* CaSrTi₂O₆ (Pmm2), (001) biaxial strain, ε = -1.5%: r2SCAN electron effective mass 0.66 m_e
* cubic calcium difluoride: PBEsol (remark: without LO-TO splitting) highest zone-center phonon 320 cm-1 [expt.: highest zone-centre phonon = 320 cm⁻¹ (fluorite, Raman spectroscopy)]
* InGaPAs (P-4m2), -0.75% biaxial strain in the (001) plane: PET-MAD-S 1.6 (machine-learned potential) energy relative to the unstrained cell 0.825 meV/atom, mean in-plane stress, positive in tension -0.734 GPa
* Al₂B₃N₃P₂ (Cm): r2SCAN theoretical band gap 1.11 eV
* W₃Se₄, ultrathin sheet: PBEsol mean distance to the nearest neighbour 2.537 Å, height between the outermost atoms 11.58 Å, lattice constant a 3.087 Å, mean distance from the W site to its first shell of neighbours 2.813 Å
* Ga₅P₂As₂Sb (I-4m2): PW91 electron effective mass 0.05 m_e
* ZrVMnOs (F-43m): PBE+rVV10L formation energy -0.24 eV/atom
* In2AlGaO6 (Cm): PET-OMat-S (machine-learned potential) volume 12.2 Å³/atom
* TaNbN₂ (P4/mmm): PBEsol density of states within about 0.2 eV of the Fermi level 0.412 states/eV per atom, mean Fermi velocity 8.478 10⁵ m/s
* hafnium titanate (P2₁/c), uniaxially strained by +2% along [100]: PBEsol theoretical smallest direct gap 2.204 eV
* Zn₆GaBi (R-3m): PBE density of states within about 0.2 eV of the Fermi level 0.332 states/eV per atom
* Cr3FeO6 (R3): PBEsol+U largest spin moment on one atom 3.831 μB
* AuBiBr₄ (Cmmm): LDA (remark: doubtful) hole mass (harmonic mean over directions) 0.971 m_e
* strontium manganese trioxide (I4/mcm): PBE largest spin moment on one atom 2.525 μB [expt.: SrMnO3 (cubic, Pm-3m): ordered moment = 2.6 μB (for Mn, 77 K)]
* RuWO₅ (Amm2), [010], [001] shear strain component = +1.12%: MACE-MPA-0 (machine-learned potential) energy relative to the unstrained cell 0.111 meV/atom, shear stress 0.232 GPa
* hcp cobalt metal, (0001) biaxial strain, ε = +2.4%: MEAM (force field) (remark: without LO-TO splitting) highest zone-center phonon 269 cm-1